Calculated properties

We ran DFT-r2SCAN on Al4N3As [Cm] and found that its V/N is 13.0 Å^3/atom. We ran DFT-r2SCAN on Ga3P2Sb [Cm] (in the unit cell of Ga3As2Sb) and found that its lowest optical-branch frequency at the BZ center (negative for an imaginary mode) is 57.65 1/cm. We ran DFT-PBEsol on ZrTaW8 [P-1] and found that its ΘD (elastic) is 343.7 K. When HfNbV4 [F-43m] is calculated with WC, the electronic DOS in a window of about ±0.2 eV centered on the Fermi energy is 1.808 states/eV per atom. When Rb2NaRhI5Br [Cm] is calculated with DFT-r2SCAN, the ρ_calc is 4.136 g/cm3, the average distance from each atom to its closest neighbor is 2.868 angstrom, the lattice constant a is 13.72 angstrom, the length of lattice vector b is 7.974 angstrom, the lattice constant c is 7.454 angstrom and the conventional-cell β is 95.15 degrees. We ran DFT-PBEsol on ScPt5P [P4/mmm] and found that its B0 is 234 GPa. Experimentally, CdTiO3 (Pna21) has a volume of 11.03 Å³/atom (diffraction). When CdTiO3 [R3c] is calculated with MACE-MPA-0 (machine-learned potential), the V/N is 11.8 Å^3/atom. When Cd2SeTe [I-42d] (at 1.5 GPa) is calculated with r²SCAN+SOC, the V/N is 30.9 Å^3/atom. When Hf4RhPd [P4/mmm] is calculated with PET-MAD-S 1.6 (machine-learned potential), the ΔEf is -0.57 eV atom⁻¹. We ran DFT-r2SCAN on WHfTiO6 [P312] (remark: without LO-TO splitting) and found that its highest-frequency Γ mode without LO–TO splitting is 651 1/cm. We ran DFT-PBEsol on LaOs2Al2B [P4/mmm] (remark: without LO-TO splitting) and found that its highest-frequency Γ mode without LO–TO splitting is 626 1/cm. We ran M05 on Sr2CdPAs [P21/m] (remark: doubtful: a reported test of magnetic order or of stability may not show what is said of it) and found that its calculated bandgap energy is 2.42 eV. When ZrVSi [P4/nmm] is calculated with DFT-r2SCAN, the lowest optical-branch frequency at the BZ center (negative for an imaginary mode) is 151.9 1/cm. In experiments on unstrained TeO2 (paratellurite, P41212), the density is 6 g/cm³ (293 K). When TeO2 [Fdd2] ((001) biaxial strain, ε = +3%) is calculated with DFT-r2SCAN, the length of lattice vector b is 10.70 angstrom, the lattice constant c is 4.377 angstrom, the ρ_calc is 5.355 g/cm3, the average distance from each atom to its closest neighbor is 1.882 angstrom, the shortest Te–X distance (X in the first shell) is 1.882 angstrom and the longest Te–neighbour distance in the first coordination sphere is 2.162 angstrom. When BaCaPd4Zn4 [Cmmm] is calculated with MACE-MPA-0 (machine-learned potential), the transverse wave speed cT in a polycrystalline solid is 1.541 km s⁻¹ and the ΘD (elastic) is 188.2 K. We ran DFT-r2SCAN on NbCoSi [P4/nmm] and found that its ΔEf is -0.66 eV atom⁻¹. We ran DFT-PBEsol on In2SnGeS4 [P2/m] and found that its calculated bandgap energy is 0.00 eV. We ran DFT-HSE06 on B2 MnRh ((110) biaxial strain, ε = +0.8%) and found that its lowest optical-branch frequency at the BZ center (negative for an imaginary mode) is 207.9 1/cm. When Cd2Cu2SiGe [P-6m2] is calculated with DFT-HSE06, the calculated bandgap energy is 0.00 eV. When RhCo2Sn [P4/mmm] is calculated with MACE-MPA-0 (machine-learned potential), the lowest optical-branch frequency at the BZ center (negative for an imaginary mode) is 65.21 1/cm. When Fr2Li3I5 [C2/m] is calculated with SOGGA, the V/N is 37.7 Å^3/atom. We ran DFT-r2SCAN on RbCdF2Br [P4mm] and found that its V/N is 24.4 Å^3/atom. We ran r²SCAN+D3(BJ) on SnGeAs2 [Cm] and found that its V/N is 25.6 Å^3/atom. When Sn3GeSi2 [Imm2] is calculated with DFT (LDA), the B0 is 62 GPa.